Calculated properties

Ca3Hf2ZrN6 [C2/m] / hybrid DFT (HSE06) / volume: 13.1 Å³ per atom
LiBSiO4 [I-4] / DFT (PBEsol) / volume: 9.5 Å³ per atom; vs experimental value: volume = 9.29 Å³/atom (diffraction)
wurtzite ZnS [P63mc], +1.2% uniaxial strain along [11-20] / DFT (PBEsol) / volume: 19.3 Å³ per atom; vs experimental value: unstrained ZnS (P63mc): volume = 19.81 Å³/atom (diffraction)
SrCaHf2N4 [P4mm], -0.8% biaxial strain in the (001) plane / PET-OMAD-S (machine-learned potential) / volume: 15.7 Å³ per atom
In2Al5As7 [R3m] / GAM / volume: 25.8 Å³ per atom
Sc2Zr2FeRuCo2 [I4mm] / DFT (r2SCAN) / volume: 15.8 Å³ per atom
ScAl2N3 [Imm2] / DFT (PBEsol) / volume: 11.6 Å³ per atom
Sc2S3 [R-3] / SCAN+rVV10 / volume: 21.5 Å³ per atom
BiSbSeTe2 [P2/m], -0.75% uniaxial strain along [010] / HSE06+D3(BJ) / volume: 29.5 Å³ per atom
RbCsAg4P2 [I-4m2] / rev-vdW-DF2 / volume: 32.8 Å³ per atom
TiCrC2 [R3m] / SevenNet-0 (machine-learned potential) / volume: 9.3 Å³ per atom
Ca3InO [Pm-3m] / DFT (PBEsol) / volume: 22.4 Å³ per atom
Pb2Hg2S3Se [R-3m] / PET-OMAD-S (machine-learned potential) / volume: 23.4 Å³ per atom
NaAgAl2S4 [I-4], -1% biaxial strain parallel to (001) / r2SCAN+D3(BJ) / volume: 21.5 Å³ per atom
LaCaAuAg [F-43m] / PET-OMat-S (machine-learned potential) / volume: 26.1 Å³ per atom
MgAl2SnO6 [R3], +1.5% biaxial strain parallel to (0001) / DFT (PBEsol) / volume: 10.0 Å³ per atom